Computed values

| Compound | Symmetry | System | Functional | Remark | Result | expt. |
|---|---|---|---|---|---|---|
| orthorhombic ZrVSi2 | Pmn21, #31 | (100) surface plane, 3.7 Å film | DFT-LDA | - | mean distance to the closest neighbouring atom 2.462 Å; film thickness (nucleus to nucleus) 2.144 Å; minimum atomic pair distance r_min 2.384 Å | - |
| rhombohedral ordered In0.5Ga0.5S0.5Se0.5 | R3m, #160 | atomically thin sheet, 3 layers | DFT-LDA | doubtful | ionization energy 6.28 eV | - |
| alpha-Si3N4 | P31c, #159 | V_N⁰ defect (site 4 of 4), 28-atom cell | HSE06 hybrid DFT | - | calculated largest gap near E_F 3.460 eV; calculated HOMO-LUMO gap 0.000 eV; net spin magnetisation per cell 1 Bohr magnetons; maximum site-projected spin moment 0.116 Bohr magnetons | undoped Si3N4 (P31c): optical gap = 5.6 eV (powder, diffuse reflectance edge) |
| trigonal ordered Cd0.5Mg0.5O | P3m1, #156 | Cu_Mg defect, 1 in 9 | DFT (PBE) | - | net spin magnetisation per cell 0.999 Bohr magnetons; maximum site-projected spin moment 0.582 Bohr magnetons | - |
| ScIn2Ga3Al6P12 | P1 | - | DFT (PBE) | - | directionally averaged hole effective mass (harmonic mean) 0.462 m0 | - |
| In3AlGa2S3Se3 | - | atomically thin sheet | vdW-DF | doubtful | ionization energy 5.50 eV | - |
| orthorhombic Fe2Co | Fmmm, #69 | (010) surface plane, 4.0 Å film | DFT (PBEsol) | - | mean distance to the closest neighbouring atom 2.357 Å; film thickness (nucleus to nucleus) 1.944 Å; minimum atomic pair distance r_min 2.286 Å | - |
| NiSbS | P213 | (001) surface, 11.7 Å film | DFT (PBEsol) | - | vacuum work function 4.70 eV | - |
| B1 ZnO | - | - | PW91 | - | calculated E_gap 0.99 eV | ZnO (phase not stated): band gap = 3.35 eV (bulk, listed as optical band gap) |
| SnSe2 | - | Sn_Se⁰ defect in a sheet, under +1.5% of biaxial strain in its plane, 36-atom cell | HSE06 hybrid DFT | doubtful | E_vac − E_CBM 4.89 eV | - |
| full-Heusler LiPd2Ge | - | Au_Pd defect, 1 in 16 | r2SCAN meta-GGA | - | mean density of states in a window of roughly ±0.4 eV centred on E_F 0.420 states/eV per atom | - |
| monoclinic Mn2Fe3 | C2/m, #12 | (001) surface plane, 8.8 Å film | DFT (PBEsol) | - | mean distance to the closest neighbouring atom 2.391 Å; film thickness (nucleus to nucleus) 8.015 Å; minimum atomic pair distance r_min 2.363 Å | - |